| compound | space group | system | method | theoretical Eg (direct) [eV] | expt. |
|---|---|---|---|---|---|
| ordered Ga0.5Al0.5N | P4/mmm | at p = 12 GPa | HSE06 | 4.163 | - |
| wurtzite GaP | P63mc | at 1.5 GPa | evGW0@PBEsol | 2.323 | GaP (P63mc): band gap = 2.19 eV (nanostructure, film, 10 K, photoluminescence excitation) |
| PbGe2SSeTe | I4mm | - | HSE06 | 0.944 | - |
| Zn2Cd2S3Se | Cmm2 | uniaxially strained by +2.4% along [010] | PBEsol | 1.080 | - |